Calculated properties

Cu3Ge in P-6m2 | PBEsol | density of states within about 0.2 eV of the Fermi level: 0.285 states/eV per atom | mean Fermi velocity: 9.936 10⁵ m/s
NiCoPI in P3m1 | rSCAN | density of states within about 0.2 eV of the Fermi level: 0.675 states/eV per atom | mean Fermi velocity: 3.163 10⁵ m/s
Nb₂CN in P3m1 | PBE | density of states within about 0.2 eV of the Fermi level: 0.696 states/eV per atom
β-dimolybdenum nitride, (001) in-plane biaxial strain of +3%, no out-of-plane cell relaxation | PBEsol | density of states within about 0.2 eV of the Fermi level: 0.726 states/eV per atom | energy relative to the unstrained cell: 46.63 meV/atom | mean in-plane stress, positive in tension: 19.66 GPa
ordered W₀.₅Mo₀.₅Te₂, 2D sheet | MS2 | density of states within about 0.2 eV of the Fermi level: 0.175 states/eV per atom
TiMoSe4 in P-6m2, +1.5% shear strain between [0001] and [11-20] | rev-vdW-DF2 (remark: doubtful) | density of states within about 0.2 eV of the Fermi level: 0.223 states/eV per atom
MoWGeSi₃ in P4mm | LDA | density of states within about 0.2 eV of the Fermi level: 0.100 states/eV per atom
Si₃CSn₂ in P3m1, (0001) in-plane biaxial strain of +4.5% | SCAN (remark: doubtful: the average over energy may be far from the value at the Fermi level itself, and can even change the other way) | density of states within about 0.2 eV of the Fermi level: 0.080 states/eV per atom
LiPt₆Pd intermetallic in P4/mmm, under uniaxial strain of -1% in the [001] direction | PW91 | density of states within about 0.2 eV of the Fermi level: 1.056 states/eV per atom
omega-phase titanium | PBE | density of states within about 0.2 eV of the Fermi level: 0.920 states/eV per atom | mean Fermi velocity: 2.152 10⁵ m/s
FePtNi₆ intermetallic in P4/mmm, (001) in-plane biaxial strain of -4.5%, no out-of-plane cell relaxation | PBEsol | density of states within about 0.2 eV of the Fermi level: 1.202 states/eV per atom | spin polarisation near the Fermi level: -53.55 % | largest spin moment on one atom: 2.665 μB | energy relative to the unstrained cell: 83.80 meV/atom | mean in-plane stress, positive in tension: -29.91 GPa
AuPd₂Sn intermetallic in Ama2 | PBEsol | density of states within about 0.2 eV of the Fermi level: 0.479 states/eV per atom
TiNb2MoN4 in P3m1, -0.5% biaxial strain in the (11-20) plane | PBE | density of states within about 0.2 eV of the Fermi level: 0.398 states/eV per atom | energy relative to the unstrained cell: 1.143 meV/atom | mean in-plane stress, positive in tension: -3.285 GPa
Cu (copper) | LDA | density of states within about 0.2 eV of the Fermi level: 0.286 states/eV per atom | mean Fermi velocity: 11.21 10⁵ m/s | shear modulus (Hill average): 63.07 GPa | Young's modulus (Hill average): 170.1 GPa | elastic constant C11: 229.8 GPa | elastic constant C12: 165.1 GPa; vs expt.: shear modulus 44 GPa (approximate), Young's modulus 120 GPa (hard drawn), C11 168.4 GPa (single crystal, 300 K, adiabatic), C12 121.4 GPa (single crystal, 300 K)
Fe₄RhCo₃ intermetallic in P4/mmm, pressure: 6 GPa | optB86b-vdW | density of states within about 0.2 eV of the Fermi level: 0.882 states/eV per atom | spin polarisation near the Fermi level: -63.50 % | largest spin moment on one atom: 2.746 μB
TiAl (titanium aluminide) in R3̄m | LDA | density of states within about 0.2 eV of the Fermi level: 1.120 states/eV per atom | mean Fermi velocity: 2.819 10⁵ m/s
TaWN₂ (tantalum tungsten nitride) in Pmm2 | PBE | density of states within about 0.2 eV of the Fermi level: 0.387 states/eV per atom | mean Fermi velocity: 5.124 10⁵ m/s
V₆SiAs in Pm3̄, uniaxial [001] strain of -1.5%, laterally clamped | SCAN | density of states within about 0.2 eV of the Fermi level: 0.966 states/eV per atom
MoPt2Ni2Si4 in P3m1 | PBE | density of states within about 0.2 eV of the Fermi level: 0.675 states/eV per atom
hexagonal close-packed yttrium | r²SCAN | density of states within about 0.2 eV of the Fermi level: 1.869 states/eV per atom | mean Fermi velocity: 2.836 10⁵ m/s
Mn₃Cu₃Sn₂ intermetallic in P4mm | LDA (VWN) | density of states within about 0.2 eV of the Fermi level: 0.739 states/eV per atom | spin polarisation near the Fermi level: -18.79 % | largest spin moment on one atom: 2.588 μB
ZrHfSi2 in Pmmm, on the lattice of ZrTaSi2 | LDA | density of states within about 0.2 eV of the Fermi level: 0.440 states/eV per atom | mean Fermi velocity: 4.510 10⁵ m/s
VZrCSi in R3m | r²SCAN | density of states within about 0.2 eV of the Fermi level: 0.483 states/eV per atom | mean Fermi velocity: 3.627 10⁵ m/s | spin polarisation near the Fermi level: -2.25 % | largest spin moment on one atom: 0.629 μB
ordered Ga₂S₁.₅Te₁.₅ in Immm, pressure: 4 GPa | r2SCAN+rVV10 | density of states within about 0.2 eV of the Fermi level: 0.358 states/eV per atom